Crystal; Case; lab value; Theory; V/N [A^3/atom]
CsCl-type nickel monoaluminide; (111)-plane biaxial strain: -1.6%; unstrained NiAl (Pm-3m): volume 11.96 Å³/atom (diffraction); DFT (PBE); 12